Computed values

We ran r2SCAN on GeSiN2O (Cm) and found that its computed band gap Eg is 4.3 eV. When ordered Ba0.25Sr0.75 (Fm-3m) is calculated with revPBE, the computed band gap Eg is 0.0 eV. When the LiAg2Cd (110) surface (P4/mmm) (film thickness 9.1 Å) is calculated with PBEsol, the computed band gap Eg is 0.0 eV. We ran HSE06@PBE on wurtzite zinc telluride and found that its computed band gap Eg is 2.3 eV. When ZnTe (P63mc) is measured, the band gap is 2.3 eV (nanostructure, micro-photoluminescence of single nanowires at room temperature).